DFT results

| Crystal | Space group | System | Method | Remark | Result | experiment |
|---|---|---|---|---|---|---|
| triclinic ordered In0.2Al0.8As0.2P0.2Sb0.6 | P1 | - | hybrid DFT (HSE06) | - | lattice parameter along the a axis 4.239 angstrom; lattice parameter b 7.308 angstrom; cell length c 9.499 angstrom; calculated density 4.288 g/cm3; average nearest-neighbor distance 2.535 angstrom | - |
| tetragonal Mg2Ge5ZnO8 | P4mm | pressure: 1.5 GPa | r²SCAN+rVV10 | - | lattice parameter along the a axis 3.715 angstrom; cell length c 15.18 angstrom; calculated density 4.795 g/cm3; average nearest-neighbor distance 2.017 angstrom; shortest O–neighbor distance in the first coordination shell 1.895 angstrom; maximum distance from O to its first-shell neighbors 2.117 angstrom | - |
| trigonal Co3Ag4Cu5 | P3m1 | - | DFT (r2SCAN) | - | lattice parameter along the a axis 2.669 angstrom; cell length c 26.09 angstrom; calculated density 9.553 g/cm3; average nearest-neighbor distance 2.551 angstrom | - |
| trigonal ordered Hf0.25Zr0.75S0.25Te1.75 | P3m1 | pressure: 4.5 GPa | r²SCAN+D3(BJ) | - | lattice parameter along the a axis 3.823 angstrom; cell length c 25.08 angstrom; calculated density 7.206 g/cm3; average nearest-neighbor distance 2.800 angstrom; shortest S–neighbor distance in the first coordination shell 2.548 angstrom; maximum distance from S to its first-shell neighbors 2.548 angstrom | - |
| monoclinic Pd8AuGe2 | C2/m | under biaxial strain of -3% in the (001) plane | DFT (r2SCAN) | - | lattice parameter along the a axis 13.74 angstrom; lattice parameter b 3.879 angstrom; cell length c 6.654 angstrom; calculated density 11.97 g/cm3; average nearest-neighbor distance 2.511 angstrom; shortest Ge–neighbor distance in the first coordination shell 2.483 angstrom | - |
| triclinic C6H8O4 | P1 | - | r²SCAN+D3(BJ) | doubtful | lattice parameter along the a axis 4.410 angstrom; lattice parameter b 4.599 angstrom | a = 4.558, b = 4.747, c = 8.15 Å (293 K, X-ray diffraction, on the paper's own axes) |
| CdP2 | Pna21 | +2% biaxial strain in the (100) plane | hybrid DFT (HSE06) | - | lattice parameter along the a axis 9.781 angstrom; lattice parameter b 5.547 angstrom; cell length c 5.304 angstrom; calculated density 4.024 g/cm3; average nearest-neighbor distance 2.306 angstrom; shortest Cd–neighbor distance in the first coordination shell 2.572 angstrom | CdP2 (Pna21): a = 9.9, b = 5.408, c = 5.171 Å (diffraction, on the paper's own axes); unstrained CdP2 (α, Pna21): density 4.19 g/cm³ (single crystal, directly measured density) |
| tetragonal Ag6PNbS8 | P-4m2 | - | hybrid DFT (HSE06) | - | lattice parameter along the a axis 8.869 angstrom; cell length c 6.285 angstrom; calculated density 3.452 g/cm3; average nearest-neighbor distance 2.324 angstrom | - |